Simulation summary

Crystal & Space group & Case & Method & Remark & Result & observed \\
\hline
Al2Sc3N5 & R-3m & - & PBEsol & - & ΔH_f -1.7 eV/atom & - \\
ScAl5N6 & C2/m, monoclinic & -1% uniaxial strain parallel to [010] & PBEsol & - & distance from Sc to its farthest first-shell neighbor 2.155 angstrom; average Poisson strain 0.174 % & - \\
tetragonal PbTiO3 & P4mm & -0.8% biaxial strain in the (110) plane & PBEsol & doubtful & electron effective mass m* 0.82 m_0 & - \\
Ba2LaCu3O7 & Pmmm & at 7.5 GPa & vdW-DF2 & - & DOS near E_F (about ±0.4 eV) 0.315 states/eV per atom & - \\
Pb2SnTiO6 & R3m & +0.8% uniaxial strain along [0001] & PET-OMat-S (machine-learned potential) & - & E_strain 0.416 meV atom⁻¹; tension-positive uniaxial stress 1.206 GPa & - \\
CuPt7 & Fm-3m & -0.5% uniaxial strain along [110] & PBEsol & - & DOS near E_F (about ±0.2 eV) 1.195 states/eV per atom; E_strain 0.285 meV atom⁻¹; tension-positive uniaxial stress -1.328 GPa & - \\
YIn2Cu3O6 & C2/m & - & r2SCAN & - & calculated smallest valence-to-conduction band gap at the same k-point 1.439 eV & - \\
Zn3HgSeSTe2 & P3m1, trigonal & - & MACE-MPA-0 (machine-learned potential) & - & VRH shear modulus G 15.13 GPa; Hill Young's modulus E_H 40.60 GPa; elastic constant C11 60.40 GPa; elastic constant C12 34.64 GPa; elastic constant C13 27.73 GPa; elastic constant C33 85.02 GPa & - \\
SnGeSiTe6 & Cc, monoclinic & - & HSE06@PBE & - & calculated band gap E_g 0.8 eV & - \\
Mg2AgCd & Fm-3m, cubic & - & PBEsol & - & cell length a 6.705 angstrom; mass density 5.925 g cm⁻³; average nearest-neighbor distance 2.903 angstrom; shortest Cd–neighbor distance in the first coordination shell 2.903 angstrom; distance from Cd to its farthest first-shell neighbor 2.903 angstrom & - \\
Sb2POF & P4/nmm, tetragonal & - & LDA & - & DOS near E_F (about ±0.2 eV) 0.138 states/eV per atom & - \\
CaIn2Si2 & P4mm & +3% biaxial strain in the (001) plane, other dimensions held & PBEsol & - & average nearest-neighbor distance 2.808 angstrom; shortest Si–neighbor distance in the first coordination shell 2.717 angstrom; distance from Si to its farthest first-shell neighbor 3.264 angstrom & - \\
AuAgCd2 & Fm-3m & on the lattice of AuAgZn2 & MACE-MPA-0 (machine-learned potential) & - & VRH shear modulus G 37.25 GPa; Hill Young's modulus E_H 105.9 GPa; elastic constant C11 226.9 GPa; elastic constant C12 220.6 GPa; elastic constant C44 109.5 GPa; Voigt-Reuss-Hill Poisson ratio ν_VRH 0.421 & - \\
rock-salt titanium nitride & Fm-3m, cubic & - & r2SCAN & - & ΔH_f -1.9 eV/atom & formation enthalpy -336 kJ/mol (NaCl type, 298 K) \\
HfW2MoN2 & P4mm, tetragonal & - & PBE & doubtful: it includes the strain energy of another functional's geometry & ΔH_f -0.6 eV/atom & - \\
Sr2HfPbO6 & Fm-3m, cubic & - & LDA & doubtful & harmonic mean of the directional hole effective masses 1.182 m_0 & - \\
KMn4Fe3O12 & Im-3, cubic & - & PBE+U & - & calculated gap between occupied and unoccupied bands at the sampled k-points (may overestimate the band gap, reported as 0 below 0.1 eV) 0.00 eV & - \\
Ti2Ta2Ru5Ni & P4mm, tetragonal & -3.6% uniaxial strain parallel to [100] & PBEsol & - & unit-cell edge length c 14.92 angstrom; mass density 12.04 g cm⁻³; average nearest-neighbor distance 2.606 angstrom; shortest Ni–neighbor distance in the first coordination shell 2.529 angstrom; distance from Ni to its farthest first-shell neighbor 3.155 angstrom; average Poisson strain 1.196 % & - \\
Li2TaNbO6 & R-3, rhombohedral & ε_biax = -1.2% in the (0001) plane & PBEsol & - & average volume per atom 10 Å3/atom & - \\
InAu3O2 & Pmma & - & SCAN & - & DOS near E_F (about ±0.4 eV) 0.174 states/eV per atom & - \\
CaTaO3 & Pm-3m, cubic & - & PBEsol & - & cell length a 3.987 angstrom; mass density 7.051 g cm⁻³; average nearest-neighbor distance 2.158 angstrom; shortest Ca–neighbor distance in the first coordination shell 2.819 angstrom; distance from Ca to its farthest first-shell neighbor 2.819 angstrom & - \\
RuRhGa2 & Fm-3m & on the lattice of RuCoGa2 & MS2 & - & calculated band gap E_g 0.0 eV & - \\
rock-salt rubidium iodide & Fm-3m, cubic & - & GW (G₀W₀@PBE) & - & calculated band gap E_g 6.0 eV & band gap 6.37 eV \\
Ag2InSn & P4/mmm, tetragonal & ε_biax = +1% in the (001) plane & PET-MAD-S 1.6 (machine-learned potential) & - & average volume per atom 21 Å3/atom & - \\
Ti4VN5 & R-3m, rhombohedral & - & PBEsol & - & cell length a 2.958 angstrom; unit-cell edge length c 36.15 angstrom; mass density 5.684 g cm⁻³; average nearest-neighbor distance 2.084 angstrom & - \\
Sn3SO6 & Cmcm, orthorhombic & in the Pb3SO6 lattice & rev-vdW-DF2 & - & average nearest-neighbor distance 1.868 angstrom; mean first-shell distance at the Sn site 2.286 angstrom & - \\
2H-SiGe & - & - & LDA & - & energy per atom referenced to the I-4m2 structure -266.4 meV atom⁻¹ & - \\
KNa2AsO4 & I-42m, tetragonal & - & PBEsol & - & lowest q = 0 optical phonon frequency ν_opt (minus sign if imaginary) 106.9 cm-1; average high-frequency dielectric constant 2.618; zero-frequency electronic refractive index (directional average) 1.618; birefringence Δn (n_e − n_o) 0.009 & - \\
InAl3O6 & R3, rhombohedral & - & LDA & - & electron effective mass m* 0.37 m_0 & - \\
NbMoSe2Te2 & Pm & - & PBE+D3(BJ) & - & mass density 7.287 g cm⁻³; average nearest-neighbor distance 2.624 angstrom; cell length a 6.330 angstrom; cell parameter along the b axis 3.350 angstrom; unit-cell edge length c 13.11 angstrom; interaxial angle β in the conventional cell 99.33 degrees & - \\
purple plague (AuAl2) & Fm-3m, cubic & - & BLYP & - & average volume per atom 19 Å3/atom & volume 18.00 Å³/atom (diffraction) \\
Hf3ZrNb2N6 & P3m1, trigonal & -3% (0001) biaxial strain, out-of-plane dimension fixed & LDA & - & DOS near E_F (about ±0.4 eV) 0.312 states/eV per atom & - \\